DFT results

In<sub>2</sub>Ga<sub>2</sub>N<sub>3</sub>As (Pm, monoclinic), under uniaxial strain of -1.5% in the [100] direction
functional: GFN1-xTB (tight binding)
volume: 16.8 Å³ per atom

Na2Hf2O5 (P4/mmm)
functional: GGA-PBE
volume: 14.4 Å³ per atom

Hf3ZrSe8 (P-4m2), at 12 GPa
functional: GGA-PBEsol
calculated E<sub>g</sub>: 0.00 eV

TiSiC<sub>2</sub> (R3m, rhombohedral), (0001) biaxial strain, ε = +0.75%
functional: GGA-PBEsol
calculated E<sub>g</sub>: 1.25 eV

Re (P6<sub>3</sub>/mmc, hexagonal), under uniaxial strain of +3% in the [0001] direction
functional: GGA-PBE
remark: without LO-TO splitting
top zone-centre optical mode: 153 1/cm

W<sub>3</sub>MoO<sub>12</sub> (Cm, monoclinic), under an applied pressure of 5 GPa
functional: HSE06@PBE
calculated lowest direct bandgap: 2.742 eV

ZrTaNbN<sub>3</sub> (Imm2, orthorhombic), under uniaxial strain of +0.5% in the [100] direction
functional: GGA-PBE
volume: 11.2 Å³ per atom

rutile GeO<sub>2</sub> (P4<sub>2</sub>/mnm, tetragonal), relaxed from the Pnnm structure
functional: rigid-ion Morse (force field)
volume: 9.4 Å³ per atom
experiment: volume 9.20 Å³/atom (diffraction)